DFT results

| compound | space group | experiment | method | volume [Å³ per atom] |
|---|---|---|---|---|
| ZnNbF6 (zinc niobium fluoride) | R-3 | - | DFT (PBEsol) | 14 |
| Rh3NiGa2 intermetallic | P4/mmm | - | DFT (PBEsol) | 13 |
| Y3PtGa3Sn2 intermetallic | P-62m | - | DFT (PBEsol) | 21 |
| Ta2Nb6Co | Immm | - | r2SCAN meta-GGA | 17 |
| Ni6AgCu intermetallic | P-1 | - | EAM (force field) | 12 |
| RbVCl6 (rubidium vanadium chloride) | Imm2 | - | SevenNet-0 (machine-learned potential) | 32 |
| Rb2CrCl4 (rubidium chromium chloride) | I4/mmm | volume 29.78 Å³/atom (diffraction) | MACE-MPA-0 (machine-learned potential) | 30 |
| Zr2Ge (zirconium germanide) | I4/mcm | - | PET-MAD-S 1.6 (machine-learned potential) | 20 |
| AgPt3Cu2Al10 intermetallic | Amm2 | - | DFT (PBEsol) | 15 |
| SiSbS3 | R-3 | - | rev-vdW-DF2 | 23 |
| Cu4Ge2S2TeSe3 | P1 | - | DFT (PBEsol) | 21 |
| NbCr3C4 (niobium chromium carbide) | Pm-3m | - | DFT (PBEsol) | 9 |
| ZnPbSe2 (zinc lead selenide) | P4/mmm | - | MACE-MPA-0 (machine-learned potential) | 25 |
| ZrTiCu intermetallic | Cm | - | DFT (PBEsol) | 17 |
| Ti3Se4 | C2/m | - | r2SCAN meta-GGA | 20 |
| In3WO3F3 | R3 | - | DFT-LDA | 16 |